Formula, Symmetry, Case, Method, Remark, Result, measured
NbSSe, P3m1, -, PBE, doubtful, electronic density of states near the Fermi level (within about 0.4 eV) 0.689 states/eV per atom, -
S8 Sn3 Zr1, "P-3m1, no. 164", -, HSE06, -, "theoretical direct gap Eg,dir 2.236 eV", -
ordered InP0.5As0.5, "P-4m2, no. 115", +1% uniaxial strain along [001], SevenNet-l3i5+D3(BJ) (machine-learned potential), -, atomic volume 27.1 Å³ per atom, -
Al3 Ti2, "R-3m, no. 166", -, r2SCAN, -, E_form -0.11 eV/atom, -
wurtzite LiF, -, -, PBEsol, -, unit cell dimension a 3.096 angstrom; c-axis lattice parameter 4.810 angstrom; calculated density 2.158 g cm⁻³; average nearest-neighbor distance 1.864 angstrom, "LiF (Fm-3m): density = 2.64 g/cm³ (single crystal, 295.4 K)"
PdNi3GeSi, Pmma, -, PBE, -, electronic density of states near the Fermi level (within about 0.4 eV) 0.578 states/eV per atom, -
ordered Cd0.75Zn0.25S0.75Se0.25, "Pm, no. 6", +1.5% uniaxial strain along [010], PBEsol, -, CBM effective mass 0.11 mₑ, -
Pb1 Si11, "P3m1, no. 156", -, PBEsol, -, calculated density 3.357 g cm⁻³; average nearest-neighbor distance 2.369 angstrom; unit cell dimension a 3.902 angstrom; c-axis lattice parameter 19.36 angstrom; ⟨d⟩ from the Pb site to its 4 NNs 2.586 angstrom, -
B2 RuAl, "Pm-3m, no. 221", -0.8% uniaxial strain along [001], PET-MAD-S 1.6 (machine-learned potential), without LO-TO splitting, highest phonon wavenumber at q = 0 (without LO–TO splitting) 323 cm^-1, -
ordered Sn0.5Si0.5O2, "C2/c, no. 15", -, PBEsol, -, CBM effective mass 0.50 mₑ, -
Sn2GeSiO8, Cmmm, -, PBEsol, -, theoretical VBM–CBM gap 1.40 eV, -
beta-NiZn, "Pm-3m, no. 221", -, PBE, without LO-TO splitting, highest phonon wavenumber at q = 0 (without LO–TO splitting) 243 cm^-1, -
Al1 Ga1 In1 N3, "P3m1, no. 156", +1.5% biaxial strain in the (0001) plane, PBEsol, -, atomic volume 12.6 Å³ per atom, -
alpha-Si3N4, "P31c, no. 159", -3% biaxial strain in the (0001) plane, TPSS, -, theoretical VBM–CBM gap 5.35 eV, "unstrained Si3N4 (P31c): optical gap = 5.6 eV (powder, diffuse reflectance edge)"
ordered Hf0.5Ti0.5GeO4, "Immm, no. 71", -, PET-OMAD-S (machine-learned potential), -, lowest optical phonon frequency at Γ (imaginary shown as negative) 74.03 cm^-1, -
Ga3 N6 Sc2 Y1, "P3m1, no. 156", -, PBEsol, -, harmonic average of the effective mass of holes over crystal directions 0.624 mₑ, -